{"formula": "Rb2BaThS4", "sg": "P2/m", "case": "lattice fixed to that of Rb2BaThSe4", "xc": "TASK", "calculated smallest direct gap [eV]": 4.009}
{"formula": "Mg2HgZn3O6", "sg": "P3m1", "xc": "CAM-B3LYP", "calculated smallest direct gap [eV]": 4.061}
{"formula": "Be3Zn2SeTe4", "sg": "R3m", "case": "-2.25% uniaxial strain along [11-20], other dimensions held", "xc": "HSE06", "calculated smallest direct gap [eV]": 2.120}
{"formula": "PbSi5C6", "sg": "Pmm2", "xc": "HISS", "calculated smallest direct gap [eV]": 1.969, "hole mass (harmonic mean over directions) [m_e]": 0.632, "shear modulus (Hill average) [GPa]": 181.4, "Young's modulus (Hill average) [GPa]": 427.2, "Poisson's ratio (Hill average)": 0.177, "longitudinal speed of sound in a polycrystal [km/s]": 9.415}
{"formula": "BiAlO3", "sg": "R-3", "xc": "SCAN", "calculated smallest direct gap [eV]": 3.684}
{"formula": "LiPbTeF", "sg": "P4/nmm", "case": "at 6 GPa", "xc": "LDA", "calculated smallest direct gap [eV]": 0.904}
{"formula": "Cd2Zn2Se3Te", "sg": "Pm", "case": "+6.75% shear strain between [001] and [010]", "xc": "M08-HX", "calculated smallest direct gap [eV]": 4.066}
{"formula": "Ba2Ag2AsP", "sg": "P-6m2", "xc": "HSE06", "calculated smallest direct gap [eV]": 0.803, "hole mass (harmonic mean over directions) [m_e]": 0.116, "shear modulus (Hill average) [GPa]": 33.49, "Young's modulus (Hill average) [GPa]": 82.34, "elastic constant C11 [GPa]": 113.6, "elastic constant C12 [GPa]": 34.07}
{"formula": "Cd3Zn2Se2Te3", "sg": "R3m", "case": "+1.5% (0001) biaxial strain", "xc": "WC", "calculated smallest direct gap [eV]": 0.264}
{"formula": "InGaP2", "sg": "P3m1", "case": "-0.75% [1-100] uniaxial strain", "observed": "unstrained Ga0.5In0.5P (alloy, F-43m): band gap 1.98 eV", "xc": "EV93", "calculated smallest direct gap [eV]": 1.120}
{"formula": "As2SSe2", "sg": "R-3m", "case": "-0.75% biaxial strain in the (0001) plane", "xc": "HSE06+D3(BJ)", "calculated smallest direct gap [eV]": 0.808}
{"formula": "MgZnO2", "sg": "I4_1/amd", "observed": "MgZnO2 (alloy, P63mc): band gap 4.5 eV (film)", "xc": "HSE06@PBE", "calculated smallest direct gap [eV]": 4.773}